Calculated properties

- CdHg4SeTe4 in R3m, No. 160, +1.5% biaxial strain in the (11-20) plane: LDA atomic volume 32.9 Å³/atom
- Ag2ZnGeS4 in I-42m: vdW-DF-cx atomic volume 21.7 Å³/atom
- Au3CuAg2 in C2/m, +3% uniaxial strain along [010]: HSE12s+SOC atomic volume 16.7 Å³/atom
- MgAuAs (magnesium gold arsenide) in P63mc, No. 186: MS-B86bl atomic volume 19.3 Å³/atom
- intermetallic YZn3Cu2 in Cmmm, No. 65: r2SCAN atomic volume 15.7 Å³/atom
- As2Ga5P3 in R3m, No. 160: PET-MAD-S 1.6 (machine-learned potential) atomic volume 21.2 Å³/atom
- AlAs2Ga3P2 in P3m1, No. 156, +0.8% uniaxial strain along [1-100]: r2SCAN atomic volume 21.6 Å³/atom
- MgZnO2 (magnesium zinc oxide) in P4/nmm, No. 129, at 3 GPa: rigid-ion Morse (force field) atomic volume 9.1 Å³/atom
- intermetallic CaMg2Bi2 in P-3m1, No. 164, -1.5% biaxial strain in the (0001) plane: PET-OMAD-S (machine-learned potential) atomic volume 28.9 Å³/atom; vs experiment: unstrained CaMg2Bi2 (P-3m1): volume 29.57 Å³/atom (173 K, diffraction)
- Br3Te in Cm, No. 8, at 2 GPa: r²SCAN+D3(BJ) atomic volume 30.6 Å³/atom
- intermetallic MoRuNi2 in I4/mmm, No. 139: HSE06 atomic volume 12.3 Å³/atom
- Al2La2Se3Te in Pm, No. 6: TPSSh atomic volume 25.6 Å³/atom